First-principles data

| formula | space group | case | functional | calculated band-gap energy [eV] | lab value |
|---|---|---|---|---|---|
| BaSrCdMoO6 | F-43m | - | EV93 | 2.42 | - |
| CuAlS2 (copper aluminum disulfide) | P63/mmc | - | DSH | 2.97 | CuAlS2 (chalcopyrite, I-42d): band gap 3.49 eV |
| MgZnO2 | P63mc | at 6 GPa | GLLB-SC | 4.02 | Mg0.5Zn0.5O (alloy): band gap 4.5 eV (film) |
| AgBC4N4 (silver tetracyanoborate) | P-43m | -1% uniaxial strain along [001] | r2SCAN+rVV10 | 4.54 | - |
| Ga2AlPAs2 | Imm2 | - | evGW@r2SCAN | 2.17 | - |
| Y2Ag2Se3S | Cm | at 6 GPa | HISS | 2.71 | - |
| Th2NPO | P3m1 | - | DFT-PBEsol | 1.20 | - |
| MgO2 (magnesium peroxide) | Cmcm | - | DD-r2SCANH | 5.93 | MgO2 (Pa-3): optical gap 4.41 eV (nanostructure, UV-Vis absorption) |
| MgZnS2 | P3m1 | +2.4% biaxial strain in the (0001) plane, other dimensions held | r2SCAN+D4 | 2.81 | - |
| TiNbSe4 | P2/m | - | HSE06+D3(BJ) | 0.00 | - |
| NaNbS2 | P-6m2 | - | GW (G₀W₀@HSE06) | 1.04 | - |
| Cu2GaBSe4 | I-4 | - | DFT-HSE06 | 2.14 | - |
| SrInGaSnO6 | R3 | - | GW (G₀W₀@r2SCAN) | 3.50 | - |
| In2AlAs2Sb | I-4m2 | at 6 GPa | mBEEF | 0.83 | - |
| Sr2Cu2InSi | P4mm | - | DFT-HSE06 | 0.00 | - |
| Ba2ScZrO6 | Fm-3m | - | DFT-r2SCAN | 0.00 | - |
| V3Si5Ge | C2 | - | r2SCAN-L | 0.00 | - |
| SiO2 (silica) | P6322 | +2.25% shear strain between [11-20] and [1-100] | GW (G₀W₀@HSE06) | 9.22 | unstrained SiO2 (phase not stated): band gap 9.0 eV (300 K) |
| TlInSeCl6 | I-4 | - | GW (G₀W₀@r2SCAN) | 3.76 | - |
| Ni2In-type MnCoGe | - | +2.4% biaxial strain in the (10-10) plane | DFT (LDA) | 0.00 | - |
| LaIrGe3 | I4mm | - | r2SCAN+rVV10 | 0.00 | band gap 0 eV (a metal, no gap) |
| Zr2P | P4/nmm | - | r2SCAN+SOC | 0.00 | - |
| MgCuInTe2S | Cm | - | optB88-vdW | 0.00 | - |
| SnZnSe2 | R3m | - | HSE06+D3(BJ) | 0.84 | - |
| Ba3SrZn2P2Sb2 | Pm | - | HSE12s | 1.01 | - |
| V2MoO8 | Cmm2 | - | GLLB-SC | 2.42 | - |
| MgSnO3 (magnesium metastannate) | P21/m | on the lattice of MgGeO3 | DD-RSH-CAM | 5.00 | MgSnO3 (phase not stated): optical gap 3.38 eV (film, direct allowed, spray-deposited from 1:1 Mg:Sn solution, annealed at 500 C, Tauc plot) |
| CdPb2Se3 | P-3m1 | - | DFT-r2SCAN | 0.74 | - |
| MgNb2Ni3 | P4/mmm | +1.6% biaxial strain in the (001) plane | MGGAC | 0.00 | - |
| Na2LuScSeS3 | Pm | - | DFT-HSE06 | 2.71 | - |
| Tl2O | P-3m1 | - | DFT-HSE06 | 0.85 | - |
| chalcopyrite zinc tin nitride | - | -1% biaxial strain in the (001) plane | DFT-HSE06 | 1.23 | - |